Calculated properties

[GGA-PBEsol] monoclinic BaCO3 in P21/m, at 4 GPa (remark: doubtful: it relaxed to a cell whose proportions differ from the given one's by over 8%; without LO-TO splitting): highest phonon wavenumber at q = 0 (without LO–TO splitting) = 1446 cm^-1; vs experimental value: BaCO3 (Pnma) at ambient pressure: highest zone-centre phonon = 1520 cm⁻¹ (unpolarised Raman)
[GGA-PBEsol] CaMg2AsP in P-3m1, no. 164, superlattice, 2/2 stacking: stiffness matrix element C33 = 93.41 GPa, stiffness matrix element C44 = 45.42 GPa, νH = 0.211, longitudinal wave velocity of the polycrystalline aggregate = 6.147 km s⁻¹, transverse wave speed cT in a polycrystalline solid = 3.719 km s⁻¹, elastic Debye temperature θD = 436.6 K